Comparing methods with experiment: lattice constant a

Pu2O2S (P-3m1): calculated: DFT (PBEsol) 3.811 Å | experiment: 3.927 Å (A-type rare earth oxide); 3.92 Å (La2O3 type); 3.93 Å (Ce2O2S type)
Nd3InN (Pm-3m): calculated: DFT (PBEsol) 4.883 Å | experiment: 4.949 Å (cubic); 4.98 Å (X-ray powder diffraction)
PrMo2Si2C (P4/mmm): calculated: DFT (r2SCAN) 4.224 Å | experiment: 4.214 Å (tetragonal CeCr2Si2C-type)
NaCl-type TmAs: calculated: HSE06+D3 5.63 Å; DFT (r2SCAN) 5.716 Å; PBE0 5.723 Å; OFR2 5.67 Å; DFT (PBE) 5.738 Å; hybrid DFT (HSE06) 5.722 Å; DFT (PBEsol) 5.707 Å; DFT (LDA) 5.594 Å | experiment: 5.711 Å (NaCl type); 5.719 Å (NaCl structure)
LaCu2Sn2 (P4/nmm): calculated: DFT (PBE) 4.524 Å; DFT (r2SCAN) 4.492 Å; DFT (PBEsol) 4.451 Å | experiment: 4.464 Å (diffraction)
6H-ZnS (P63mc): calculated: DFT (PBEsol) 3.787 Å; hybrid DFT (HSE06) 3.833 Å; DFT (PBE) 3.847 Å; DFT (r2SCAN) 3.809 Å; DFT (LDA) 3.743 Å | experiment: 3.82 Å (6H); 3.821 Å (6H); 3.824 Å (6H)
CsAu3Se2 (P-3m1): calculated: hybrid DFT (HSE06) 6.431 Å; DFT (PBE) 6.483 Å; DFT (PBEsol) 6.154 Å; DFT (r2SCAN) 6.387 Å | experiment: 6.281 Å (single crystal, single-crystal diffraction)
NpB2C (R-3m): calculated: DFT (PBEsol) 6.502 Å | experiment: 6.532 Å (ThB2C-type rhombohedral, single crystal, 295 K, hexagonal setting, single-crystal X-ray diffraction)
UPt2Ge2 (P4/nmm): calculated: DFT (PBEsol) 4.255 Å | experiment: 4.33 Å (CaBe2Ge2 type)
beta-U2N3: calculated: DFT (PBEsol) 3.659 Å | experiment: 3.698 Å (hexagonal, La2O3 type); 3.69 Å (hexagonal)
Ag2F (P-3m1): calculated: DFT (LDA) 2.889 Å | experiment: 2.989 Å (anti-CdI2 type); 3 Å (CdI2 type); 2.996 Å (hexagonal, CdI2 type, X-ray powder diffraction); 2.977 Å (20 K, neutron powder diffraction)
LaZn (Pm-3m): calculated: DFT (PBEsol) 3.689 Å | experiment: 3.75 Å (B2 (CsCl type))